We ran r2SCAN on monoclinic Mg$_3$VO$_4$ (P2/c) (biaxial ε$_∥$ = -2.4%, (100) plane) and found that its V/N is 9.1 Å3/atom.

When hexagonal Nb$_5$Zn (P$\bar{6}$2m) is calculated with HSE06 (remark: without LO-TO splitting), the top zone-centre optical mode is 239 cm-1.

When monoclinic SrSbN (P2$_1$/m) is calculated with r2SCAN+D3(BJ)-ATM, the V/N is 23.7 Å3/atom.

We ran DD-RSH-CAM on cubic RhAsSe (P2$_1$3) (P = 5 GPa) and found that its calculated E$_{gap}$ is 1.46 eV.

We ran AM05 on rock-salt GaTe (Fm-3m) and found that its V/N is 24.3 Å3/atom. When GaTe (C2/m) is measured, the volume is 29.94 Å³/atom (diffraction).

When B11 TiCu (biaxial ε$_∥$ = +3%, (110) plane) is calculated with HSE06, the V/N is 14.8 Å3/atom. When unstrained TiCu (P4/nmm) is measured, the volume is 14.22 Å³/atom (diffraction).

We ran PET-OMAD-S (machine-learned potential) on cubic Zr$_3$Zn (Pm$\bar{3}$n) and found that its V/N is 19.9 Å3/atom.

When trigonal HfMoTiN$_3$ (P$\bar{3}$m1) is calculated with WC, the DOS near E$_F$ (about ±0.4 eV) is 0.501 states/eV per atom.

When cubic Cs$_2$LiBiCl$_6$ (Fm$\bar{3}$m) is calculated with HSE06, the V/N is 30.4 Å3/atom.

When orthorhombic Mg$_3$ZrSc$_2$Pd$_6$ (Immm) is calculated with PBEsol, the lowest optical phonon frequency at Γ (imaginary shown as negative) is 58.96 cm-1.

When LuInV2O8 (I-4m2) is calculated with CHGNet 0.3.0 (machine-learned potential) (remark: without LO-TO splitting), the top zone-centre optical mode is 875 cm-1.

When tetragonal AgCu (P4/mmm) is calculated with PBEsol, the θ$_D$ from the mean sound velocity is 287.9 K.

We ran HSE06 on cubic AgCuAl$_6$ (Fm$\bar{3}$m) and found that its V/N is 16.0 Å3/atom.

We ran PBEsol on Ba2MgIn3 (Cm) (+0.75% biaxial strain in the (001) plane) (remark: without LO-TO splitting) and found that its top zone-centre optical mode is 213 cm-1.

When NiAu (P4/nmm) is calculated with OFR2, the calculated E$_{gap}$ is 0.00 eV.

We ran r2SCAN on rhombohedral In$_2$ScAlO$_6$ (R$\bar{3}$) (remark: without LO-TO splitting) and found that its top zone-centre optical mode is 683 cm-1.

We ran HSE06 on tetragonal Ti$_2$Co (I4/mmm) and found that its V/N is 14.8 Å3/atom. When Ti2Co (Fd-3m) is measured, the volume is 12.70 Å³/atom (diffraction).

When cubic Cs$_2$NaAlBr$_6$ (Fm$\bar{3}$m) is calculated with r2SCAN+D3(BJ), the V/N is 31.5 Å3/atom.

We ran r2SCAN+D3(BJ) on tetragonal AuAlS$_2$ (I$\bar{4}$2d) (remark: doubtful: it includes the strain energy of another functional's geometry) and found that its formation energy per atom is -0.76 eV per atom.

When trigonal ZrTiAs$_2$ (P$\bar{3}$m1) is calculated with r2SCAN-L, the DOS near E$_F$ (about ±0.2 eV) is 0.761 states/eV per atom.

We ran r2SCAN on tetragonal FeRh$_4$Ge$_3$ (P4/mmm) and found that its net magnetization is 0.51 μB/atom.

When trigonal Cu$_2$Al$_3$ (P$\bar{3}$m1) (+2% strain along the [11$\bar{2}$0] axis, no transverse cell relaxation) is calculated with HSE06 (remark: without LO-TO splitting), the top zone-centre optical mode is 342 cm-1.

We ran r2SCAN on orthorhombic AlBN$_2$ (Pmc2$_1$) (P = 2 GPa) and found that its lowest optical phonon frequency at Γ (imaginary shown as negative) is 264.6 cm-1, its isotropic average of the lattice thermal conductivity tensor at 300 K is 67.80 W/(m·K) and its directionally averaged lattice thermal conductivity at 300 K without isotope scattering is 69.01 W/(m·K).

When orthorhombic SnSi$_7$ (Pmm2) is calculated with LDA, the V/N is 21.2 Å3/atom.

When Ge2STe (Pmn21) is calculated with rVV10 (remark: without LO-TO splitting), the top zone-centre optical mode is 286 cm-1.

When orthorhombic HfZr$_3$O$_8$ (C222) is calculated with PET-MAD-S 1.6 (machine-learned potential), the lowest optical phonon frequency at Γ (imaginary shown as negative) is 110.1 cm-1.

When triclinic In$_3$Au$_6$Bi$_2$Sb (P1) is calculated with HSE06, the DOS near E$_F$ (about ±0.4 eV) is 0.323 states/eV per atom.

When CGeSi4 (P3m1) is calculated with PBEsol, the formation energy per atom is 0.30 eV per atom.

We ran LAK on MoPt2-type CrNi2 (Immm) and found that its DOS near E$_F$ (about ±0.2 eV) is 0.878 states/eV per atom and its Fermi velocity averaged over the Fermi surface is 3.016 10⁵ m/s.

When MoPd3 (P63/mmc) is calculated with PET-OMat-S (machine-learned potential), the formation energy per atom is -0.02 eV per atom.

We ran PBEsol on tetragonal SrAg$_2$P (I$\bar{4}$m2) and found that its DOS near E$_F$ (about ±0.2 eV) is 0.542 states/eV per atom, its Fermi velocity averaged over the Fermi surface is 3.784 10⁵ m/s, its single-crystal elastic constant C11 is 123.6 GPa, its single-crystal elastic constant C12 is 34.66 GPa, its single-crystal elastic constant C13 is 35.29 GPa and its single-crystal elastic constant C33 is 115.5 GPa.

We ran LDA on wurtzite CdO (biaxial ε$_∥$ = +3%, (10$\bar{1}$0) plane) and found that its E(ε) − E(0) is 6.399 meV atom⁻¹ and its mean in-plane normal stress in the tension-positive convention is 2.282 GPa.